First-principles data

formula & space group & system & experiment & method & remark & result \\
\hline
In3Se & Imm2 & - & - & HSEsol & - & calculated E_gap 0.00 eV \\
ordered Hf1.5Ti0.5N & Amm2 & -1% biaxial strain in the (001) plane & - & OFR2 & - & DOS near EF (about ±0.2 eV) 0.429 states/eV per atom \\
alpha-nitrogen (N) & - & at 2 GPa & N2 (Pa-3): optical gap = 8.5 eV (film, 6 K, VUV absorption) & HSE12 & doubtful: the result may owe much to the strain of another method's geometry & calculated direct band gap 9.844 eV \\
Mg3CdPbSeTe4 & Cm & - & - & GAM & - & CBM effective mass 0.44 m_e \\